First-principles data

When CaPt$_2$O$_4$ [P4$_2$/mmc] is calculated with r²SCAN, the calculated band gap is 0.0 eV.
We ran r²SCAN on sodium beryllate [Ibam] and found that its calculated band gap is 4.5 eV.
When Hg$_2$TeBr$_6$ [P1] is calculated with DD-RSH-CAM with spin-orbit coupling, the calculated band gap is 2.0 eV.
We ran r2SCAN+D4 on Hg4O2BrF [Pc] and found that its calculated band gap is 1.7 eV.
We ran r2SCANh on ZnHfTeO$_6$ [P312] and found that its calculated band gap is 4.5 eV.
We ran r²SCAN on Ho$_3$Mg$_3$CuAu$_2$H$_3$ [P$\bar{6}$2m] (remark: 4f levels left out) and found that its calculated band gap is 0.0 eV.
We ran HSE on Rb$_2$HgZnF$_6$ [Fm$\bar{3}$m] and found that its calculated band gap is 3.8 eV.
When ZrVF$_6$ [R$\bar{3}$] is calculated with r2SCAN+rVV10, the calculated band gap is 1.8 eV.
We ran r²SCAN on PbScO(BO$_3$) [Pnma] (spin polarisation off) and found that its calculated band gap is 3.6 eV.
When BeAl$_2$S$_4$ [Fd$\bar{3}$m] is calculated with HSE, the calculated band gap is 3.1 eV.
When Bi$_2$Sn$_3$Br$_6$ [R$\bar{3}$m] is calculated with HSE, the calculated band gap is 0.2 eV.
We ran HSE on iron(II) thiocyanate [C2/m] and found that its calculated band gap is 3.0 eV. As measured, Fe(SCN)2 (C2/m) has a band gap of 3.2 eV (powder, diffuse reflectance).
When NaBeP [P$\bar{6}$m2] is calculated with HSE, the calculated band gap is 1.3 eV.
We ran r²SCAN on B1 ferrous oxide and found that its calculated band gap is 0.0 eV.
When ZnInGaS$_4$ [R3m] (start: r²SCAN) is calculated with GW (G0W0@r2SCAN), the calculated band gap is 1.2 eV.
We ran GGA-PBE on MgIrGa$_2$ [P4$_2$/mnm] and found that its calculated band gap is 0.0 eV.
When S$_2$O$_3$Cl$_4$ [P$\bar{1}$] is calculated with r2SCAN+D4, the calculated band gap is 2.4 eV.
When sodium hydrogen sulfide [R3m] is calculated with evGW0, the calculated band gap is 6.1 eV.
When BaInAlSe$_4$ [I222] is calculated with r2SCAN+rVV10, the calculated band gap is 2.8 eV.
We ran DD-RSH-CAM with spin-orbit coupling on Zn<sub>4</sub>CsP<sub>3</sub> [P4/mmm, #123] and found that its calculated band gap is 1.2 eV.
We ran HSE on BaAg$_4$PbS$_4$ [P$\bar{3}$m1] and found that its calculated band gap is 1.3 eV.
We ran r²SCAN on LuCuO$_2$ [R$\bar{3}$m] and found that its calculated band gap is 2.8 eV.
We ran HSE on Li$_2$LuScO$_4$ [P2/c] and found that its calculated band gap is 6.0 eV.
We ran r2SCAN+U on NbVMoO8 [P1] and found that its calculated band gap is 1.9 eV.
We ran GGA-PBE on ScBeSi$_2$ [P4/nmm] and found that its calculated band gap is 0.0 eV.
When BaCd(CO$_3$)$_2$ [R$\bar{3}$c] is calculated with HSE, the calculated band gap is 5.4 eV.
When Ba$_2$LaInSe$_5$ [Cmc2$_1$] is calculated with HSE, the calculated band gap is 1.9 eV.
We ran GGA-PBE on strontium magnesium tungstate [I4/m] and found that its calculated band gap is 3.0 eV. Measurements on Sr2MgWO6 (I4/m) find an optical gap of 3.6 eV (at room temperature, from the onset of optical absorption).
When Cs$_2$RbHgF$_5$ [Pmm2] is calculated with HSE, the calculated band gap is 3.6 eV.
We ran r²SCAN on CaMgNi$_4$H$_4$ [Pmn2$_1$] and found that its calculated band gap is 0.0 eV.
We ran r2SCAN+rVV10 on bismuth(III) arsenate [I4$_1$/amd] and found that its calculated band gap is 4.0 eV.
When Na$_2$BaWO$_5$ [Ama2] is calculated with HSE, the calculated band gap is 4.8 eV.